rhombohedral Bi3Sn3Th2 (No. 166), superlattice with a 1 + 1 repeat | r2SCAN | volume 28.6 Å³ per atom
BiSbSe2Te, 2D sheet | PBE+D3 | calculated band gap 0.91 eV
cubic perovskite cesium lead trifluoride | PET-MAD-S 1.6 (machine-learned potential) | formation energy -2.72 eV per atom
behierite (BTaO4) | PBEsol | hole mass (harmonic mean over directions) 1.831 m_e
hexagonal Ag2La (No. 191) | AM05 | density of states within about 0.4 eV of the Fermi level 0.785 states/eV per atom
tetragonal NiCoSi4 (No. 123), superlattice with a 1 + 1 repeat | rSCAN | density of states within about 0.4 eV of the Fermi level 0.172 states/eV per atom
Bi2O2S (I4/mmm) | PBEsol | calculated band gap 0.73 eV
fcc Ir (Fm-3m) | PW91 | volume 14.5 Å³ per atom; vs experiment: volume = 14.15 Å³/atom (diffraction)
trigonal Au2InLiB4C4 (No. 164), superlattice with a 2 + 2 repeat | rVV10 | formation energy 0.19 eV per atom
monoclinic ordered GaP0.5As0.5 (No. 8) | PBE (remark: doubtful: it includes the strain energy of another functional's geometry) | formation energy -0.36 eV per atom
monoclinic ordered Hf0.25Zr0.25Ti0.5Si (No. 6), superlattice with a 1 + 1 repeat | r2SCAN | density of states within about 0.4 eV of the Fermi level 0.339 states/eV per atom
bismuth triselenide (Bi2Se3), 2D sheet, 180°-twisted bilayer, Se-on-Bi stacking | PBE+D4 | ionization energy 5.60 eV
tetragonal RhCo (No. 123), superlattice with a 3 + 3 repeat | PBE | magnetic moment 0.90 μB per atom
Al2SeS, sheet, two layers, parallel, Se over a hollow | LDA (remark: doubtful) | ionization energy 5.70 eV
tungsten disulphide (WS2), 2D sheet, 2L, parallel, top-layer S over bottom-layer W | LDA (remark: doubtful) | ionization energy 5.51 eV
tantalum(IV) sulfide (TaS2), 2D sheet, 2L, θ = 180°, S-over-hollow registry | PBE+D3(BJ) | work function 5.93 eV
tetragonal AuSnAl6 (No. 129), superlattice with a 2 + 2 repeat | rSCAN (remark: doubtful: it includes the strain energy of another functional's geometry) | formation energy 0.07 eV per atom
triclinic ordered Mg0.5Zn0.5S0.5Se0.25Te0.25 (No. 1), superlattice with a 2 + 2 repeat | PET-MAD-S 1.6 (machine-learned potential) | shear modulus (Hill average) 21.49 GPa | Young's modulus (Hill average) 56.99 GPa | Poisson's ratio (Hill average) 0.326 | longitudinal speed of sound in a polycrystal 4.643 km/s | transverse speed of sound in a polycrystal 2.360 km/s | elastic Debye temperature 272.2 K
monoclinic Co2Ir2PtRu (No. 6), superlattice with a 1 + 1 repeat | r2SCAN | magnetic moment 0.71 μB per atom
monoclinic ordered RhSi0.5Ge0.5 (No. 14), superlattice with a 2 + 2 repeat | RPBE | calculated band gap 0.00 eV
HfSnCl8 (P-1), 2 + 2 superlattice | r2SCAN+D3(BJ) | mean distance from Hf to its 6 nearest neighbours 2.470 Å
WSSe, 2D sheet, two stacked monolayers, same orientation, sulfur over hollow sites | PBE (remark: doubtful) | electron affinity 3.18 eV
SnSe2, sheet | HSE06@PBE | electron affinity 5.03 eV
orthorhombic NiPt2Fe (No. 47) | EAM (force field) | shear modulus (Hill average) 55.00 GPa | Young's modulus (Hill average) 151.8 GPa | Poisson's ratio (Hill average) 0.381 | longitudinal speed of sound in a polycrystal 4.160 km/s | transverse speed of sound in a polycrystal 1.827 km/s | elastic Debye temperature 263.1 K